Calculations on Ge$_{3}$Si$_{3}$N$_{8}$ (No. 44) with DFT-PBE yield a cell parameter a of 5.679 Å, a lattice parameter b of 5.703 Å and a lattice parameter c of 8.052 Å.

With DFT-PBEsol, we obtain for an antimony-for-sulfur substitution (Sb$_{\mathrm{S}}$) in BaS (No. 139) (6.25% Sb doping, +1% biaxial strain in the (001) plane) a net spin magnetisation per cell of 1 μ_B and a largest local spin magnetic moment μ$_{spin}$ of 0.247 μ_B.

With DFT-PBEsol, we obtain for a (1 1 0)-oriented MgO surface (No. 225) (8.9 Å slab) an ionisation energy of 4.7 eV. Experimentally, MgO (Fm-3m) has an ionisation energy of 9.1 eV (UPS).

With DFT-PBEsol, we obtain for a neutral phosphorus vacancy (V$_{\mathrm{P}}$) (next to 1 Al and 3 Ga) in InGaAlP$_{3}$ (No. 156) (simulation box of 24 atoms) an average outward displacement of the defect's nearest neighbors of -0.120 Å and a largest displacement magnitude among host-lattice atoms of 0.361 Å.

With DFT (r2SCAN), we obtain for TiSiO$_{4}$ (No. 216) (remark: doubtful) an effective mass of electrons of 3.78 m₀.

With rev-vdW-DF2, we obtain for Zn3CdCl8 (R-3m) an effective mass of electrons of 0.35 m₀.

Calculations on a (0 0 1)-oriented B27 TiSi surface (9.9 Å slab) with DFT (r2SCAN) yield an E$_{vac}$ − E$_{F}$ of 4.1 eV.

Calculations on Mg$_{2}$SnSiN$_{4}$ (No. 82) with PBE0@PBE yield a theoretical widest DOS gap near the Fermi level E$_{F}$ of 3.888 eV and a theoretical electronic gap between occupied and empty levels of 3.888 eV.

With DFT-PBEsol, we obtain for a (1 0 0)-oriented tetragonal BaPbO$_{3}$ surface (No. 140) (9.0 Å slab) a γ$_{surf}$ of 0.8 J/m².

With rev-vdW-DF2, we obtain for a slab cut parallel to the (010) plane of Ta$_{2}$AsP (approximately 8 Å in thickness, {100}-oriented in the parent tetragonal frame, bismuth in place of the outermost arsenic) a DOS within ~0.2 eV of E$_{F}$ of 0.436 states/eV per atom.

Calculations on a zirconium-for-tungsten substitution (Zr$_{\mathrm{W}}$) in WMoN$_{2}$ (No. 194) (1 out of 8) with DFT-PBE yield a ΔE$_{sub}$ of -2.7 eV.

Calculations on neutral tellurium on the germanium site (Te$_{\mathrm{Ge}}$) in Ge$_{2}$As$_{2}$Te$_{5}$ (No. 164) (simulation box of 36 atoms) with rVV10 yield an average outward displacement of the defect's nearest neighbors of 0.117 Å and a largest displacement magnitude among host-lattice atoms of 0.127 Å.

With DFT-PBE, we obtain for a 2D form of GaSe a cell parameter a of 3.819 Å, a ⟨d$_{NN}$⟩ of 2.489 Å, a thickness t measured between outermost atomic centres of 4.838 Å and an average distance from Ga to its 4 nearest neighbors of 2.495 Å.

Calculations on BaLaAl2Si2 (P6/mmm) with PW91 yield a DOS within ~0.4 eV of E$_{F}$ of 0.527 states/eV per atom.

Calculations on a (11$\bar{2}$0)-oriented ZrSiC$_{2}$ surface (No. 186) (6.6 Å slab) with optB88-vdW (remark: doubtful: it includes the strain energy of another functional's geometry) yield a γ$_{surf}$ of 1.5 J/m².

With SevenNet-0 (machine-learned potential), we obtain for the (001) surface of LiAlO2 (P41212) (6.3 Å film) a γ$_{surf}$ of 1.5 J/m².

Calculations on the (10-10) surface of ScHfSi (P63/mmc) (8.1 Å film) with PET-OMat-S (machine-learned potential) yield a γ$_{surf}$ of 1.5 J/m².

Calculations on a 2D form of Janus SnSSe (2-layer slab) with DFT (LDA) (remark: doubtful) yield an ionisation energy of 6.1 eV.

With HSE06@PBE, we obtain for a sheet of BN (Fmm2) (3 layers) a theoretical energy band gap of 5.1 eV. Experimentally, BN (hexagonal, trilayer, P63/mmc) has a band gap of 6.2 eV (few layers, doped, 3 layers, 4.7 K, scanning tunnelling spectroscopy).

Calculations on a (11$\bar{2}$0)-oriented AlBAs$_{2}$ surface (No. 160) (5.5 Å slab) with DFT (LDA) yield an ionisation energy of 4.5 eV.

Calculations on a (1 1 0)-oriented zinc-blende SnC surface (8.9 Å thick hydrogen-passivated film) with DFT-PBEsol yield an ionisation energy of 4.5 eV.

Calculations on Au4PbSiP2Sb2 (Amm2) with DFT (r2SCAN) (remark: doubtful: it includes the strain energy of another functional's geometry) yield a mixing energy relative to Au$_{2}$PbPSb and Au$_{2}$SiPSb in the Amm2 structure of 41.97 meV/atom.

With DFT-PBEsol, we obtain for a (1 0 0)-oriented Zr$_{3}$Ga$_{2}$ surface (No. 127) (10.9 Å slab) a ⟨d$_{NN}$⟩ of 2.711 Å, a film thickness (nucleus to nucleus) of 9.501 Å and a shortest interatomic distance d$_{min}$ of 2.578 Å.

With DFT-PBEsol, we obtain for MgHfTiO$_{5}$ (No. 12) a cell parameter a of 10.00 Å, a lattice parameter b of 3.846 Å and a lattice parameter c of 10.15 Å.